monoclinic Ge11 Si1 [Cm, #8], under biaxial strain of +0.5% in the (010) plane by GFN1-xTB (tight binding) → strain energy per atom 0.496 meV/atom, mean in-plane stress σ_∥ (positive = tensile) 0.642 GPa
cubic Mg-Pt-Ga compound Mg2PtGa [F-43m, #216] by DFT-LDA → near-Fermi-level density of states (DOS, window half-width ≈ 0.2 eV) 0.253 states/eV per atom, Fermi velocity averaged over the Fermi surface 10.38 10⁵ m/s
orthorhombic C1 Ge4 Si3 Sn2 [Imm2, #44], under biaxial strain of -1% in the (001) plane by vdW-DF → atomic volume 23 Å³ per atom
NbW3S8 [P-6m2] by GFN1-xTB (tight binding) → atomic volume 17 Å³ per atom
hexagonal tantalum manganese sulfide (Ta4MnS8) [P6_3/mmc, #194] by GGA-PBEsol (remark: not the ground state) → atomic volume 17 Å³ per atom
rhombohedral cadmium zinc telluride (CdZnTe2) [R3m, #160], fixed MnZnTe2 cell by GGA-PBE → calculated direct band gap 1.397 eV
BaMnP2O7 [P-1] by PBE+U → largest local spin magnetic moment μ_spin 4.640 Bohr magnetons
tetragonal barium lead tin oxide (BaPbSn2O6) [I-42m, #121], under biaxial strain of +3% in the (001) plane by SevenNet-0 (machine-learned potential) → strain energy per atom 19.49 meV/atom, mean in-plane stress σ_∥ (positive = tensile) 6.910 GPa
trigonal Hf2 S1 Se2 Te1 [P3m1, #156], P3m1 ordered phase, 40% dissimilar pairs by PET-OMAD-S (machine-learned potential) (remark: doubtful: it includes the strain energy of another functional's geometry) → energy difference ΔE with respect to the P3m1 arrangement having 20% dissimilar-atom pairs 0.290 meV/atom
tetragonal indium gold phosphide (InAuP2) [P-4m2, #115] by PET-OMat-S (machine-learned potential) → formation energy 0.0 eV/atom
monoclinic hafnium molybdenum oxide (HfMoO5) [C2/m, #12], uniaxial strain ε = -1.6% along [100] by GGA-PBEsol → strain energy per atom 2.179 meV/atom
CuZn2O3 [P3m1] by GGA-PBE → magnetization M 0.0 Bohr magnetons per atom
monoclinic cobalt palladium nickel germanide (CoPdNi2Ge4) [Pm, #6] by GGA-PBEsol → atomic volume 14 Å³ per atom
tetragonal lithium rhenium molybdenum nitride (Li12ReMoN8) [P-4m2, #115] by r²SCAN → largest local spin magnetic moment μ_spin 0.590 Bohr magnetons
Rb2AuVF8 [Immm] by r²SCAN → magnetization M 0.2 Bohr magnetons per atom
Ba2CuCo2O5 [Immm] by PBE+U → largest local spin magnetic moment μ_spin 2.580 Bohr magnetons
ZnCdSSe [Pm], -1% uniaxial strain along [010] by Stillinger-Weber (force field) → atomic volume 24 Å³ per atom
monoclinic tungsten molybdenum nitride (WMoN2) [Cc, #9], under biaxial strain of +1.5% in the (010) plane by GGA-PBE → near-Fermi-level density of states (DOS, window half-width ≈ 0.4 eV) 0.363 states/eV per atom
AlInAs2 [P4/mmm] by SevenNet-l3i5 (machine-learned potential) → atomic volume 22 Å³ per atom
orthorhombic barium lead zirconium oxide (BaPbZr2O6) [Pmm2, #25], uniaxial strain ε = -1.2% along [100] by GGA-PBE → calculated direct band gap 3.611 eV
MnPtSb [P-43m] by WC → magnetization M 1.3 Bohr magnetons per atom [experimental value: MnPtSb (F-43m): saturation moment per atom = 1.36 μB (polycrystal, 100 K, magnetometry)]
cubic Cl3 Cs1 I1 Rb3 [Pm-3m, #221], uniaxial strain ε = +2% along [110] by HSE06@PBE → calculated electronic band gap 5.4 eV
Cs2AlGaS4 [C2], +2.4% biaxial strain in the (001) plane by PET-OMat-S (machine-learned potential) → strain energy per atom 2.400 meV/atom, mean in-plane stress σ_∥ (positive = tensile) 0.460 GPa
Zn4S3Se [P3m1], -1% biaxial strain in the (0001) plane by PET-OMat-S (machine-learned potential) → atomic volume 21 Å³ per atom
4H-SiC [P6_3mc, #186], under biaxial strain of +2% in the (0001) plane by GGA-PBEsol → ε_∞ (isotropic average) 7.325 [experimental value: unstrained SiC (4H, P63mc): electronic permittivity = 6.78 (along c)]
hexagonal V-Al compound VAl [P-6m2, #187], fixed TiAl cell by GGA-PBEsol (remark: without LO-TO splitting) → highest Γ-point phonon frequency 270 cm^-1
orthorhombic Mo1 S1 Te3 W1 [Imm2, #44], (010) biaxial strain, ε_∥ = -3%, ε_⊥ = 0 by rev-vdW-DF2 → mean nearest-neighbour distance 2.613 angstrom, min. W–1NN distance 2.711 angstrom, distance from tungsten to the furthest atom in its first coordination sphere 2.721 angstrom
monoclinic hafnium zirconium selenide (HfZr3Se8) [C2/m, #12] by RPBE → near-Fermi-level density of states (DOS, window half-width ≈ 0.4 eV) 0.324 states/eV per atom
zincblende ZnO, under biaxial strain of +3% in the (111) plane by HSE → calculated direct band gap 2.063 eV [experimental value: unstrained ZnO (zinc blende, F-43m): band gap = 3.27 eV]
α-Fe by GGA-PBEsol → Debye temperature from elastic wave velocities 521.8 K [experimental value: Debye temperature = 470 K (compiled low-temperature limit)]
BaZnOS [Cmcm], -3% uniaxial strain along [100] by HSE → calculated direct band gap 3.808 eV
cubic strontium cobalt manganese oxide (SrCo3Mn4O12) [Im-3, #204] by PBE+U → atomic volume 10 Å³ per atom